First-principles data

At the vdW-DF-cx level, Li2NbBiO6 (lithium niobium bismuth oxide) in No. 148 (remark: doubtful: it includes the strain energy of another functional's geometry) shows an enthalpy of formation of -1.96 eV per atom.
At the PET-OMAD-S (machine-learned potential) level, ordered InAl2.5Ga0.5NAs3 in No. 8 shows an enthalpy of formation of -0.36 eV per atom.
According to MACE-MPA-0 (machine-learned potential), ordered GaP0.4As0.6 in No. 44 has an enthalpy of formation of -0.39 eV per atom.
At the PET-MAD-S 1.6 (machine-learned potential) level, In4Ga2AsP2Sb3 in No. 1 shows an enthalpy of formation of -0.28 eV per atom.
At the PBE level, CoAg in P-6m2 (remark: doubtful: it includes the strain energy of another functional's geometry) shows an enthalpy of formation of 0.50 eV per atom.
At the PBE level, intermetallic Pd2CoCuIn8 in No. 89 shows an enthalpy of formation of -0.18 eV per atom.
According to PBEsol, intermetallic NiCuZn2 in No. 123 (remark: doubtful: it includes the strain energy of another functional's geometry) has an enthalpy of formation of -0.17 eV per atom.
According to PBE+D3, In3Sb3SeTe8 in No. 8 has an enthalpy of formation of -0.25 eV per atom.
According to LDA, ordered Hf0.5Zr0.5VS4 in No. 1 (remark: doubtful: it includes the strain energy of another functional's geometry) has an enthalpy of formation of -1.30 eV per atom.
In experiments on SiO2 (α-quartz), the formation enthalpy is -910.7 kJ/mol (298 K, assessed for consistency with phase equilibria). At the PBE level, SiO2 in No. 82 shows an enthalpy of formation of -2.69 eV per atom.
Experiment gives IrO2 (P42/mnm) a formation enthalpy of -249.4 kJ/mol (tetragonal, 298 K). According to PBE, rutile IrO2 (remark: doubtful: it includes the strain energy of another functional's geometry) has an enthalpy of formation of -0.83 eV per atom.
According to SCAN, intermetallic ZnZr2PdIn in No. 65 (remark: doubtful: it includes the strain energy of another functional's geometry) has an enthalpy of formation of -0.60 eV per atom.
At the MACE-MPA-0 (machine-learned potential) level, L21 TiFe2Sn shows an enthalpy of formation of -0.25 eV per atom.
At the PET-OMat-S (machine-learned potential) level, CuAlSe2 (copper aluminum selenide) in No. 38 (remark: doubtful: it includes the strain energy of another functional's geometry) shows an enthalpy of formation of -0.35 eV per atom.
At the PBEsol level, Al2ZrO5 in Cmcm shows an enthalpy of formation of -3.16 eV per atom.
At the SCAN level, PbCd5Se5Te in No. 8 (remark: doubtful: it includes the strain energy of another functional's geometry) shows an enthalpy of formation of -0.58 eV per atom.
At the LDA level, a two-dimensional crystal of Mo3NbV2S12 (molybdenum niobium vanadium sulfide) (remark: doubtful: it includes the strain energy of another functional's geometry) shows an enthalpy of formation of -1.03 eV per atom.
Measurements on Ni2In3 (P-3m1) find a formation enthalpy of -104 kJ/mol (at 298 K). According to PBEsol, Ni2In3 in P-3m1 has an enthalpy of formation of -0.22 eV per atom.
According to SevenNet-0+D3(BJ) (machine-learned potential), a two-dimensional crystal of BiSb3Te6 in No. 8 (1 layer) has an enthalpy of formation of -0.09 eV per atom.
At the PBE+D3(BJ) level, KAlTe2 in I4/mcm shows an enthalpy of formation of -0.81 eV per atom.
According to PBEsol, PtPdSe2S2 in No. 7 (remark: doubtful: it includes the strain energy of another functional's geometry) has an enthalpy of formation of -0.26 eV per atom.
At the PBE level, Pt3Se4Te2 in No. 12 shows an enthalpy of formation of -0.36 eV per atom.
According to PBE, a two-dimensional crystal of ordered Sn0.5Si0.25Ge0.25Se2 has an enthalpy of formation of -0.25 eV per atom.
According to LDA, ordered Mg0.8Zn0.2O in No. 71 (remark: doubtful: it includes the strain energy of another functional's geometry) has an enthalpy of formation of -2.88 eV per atom.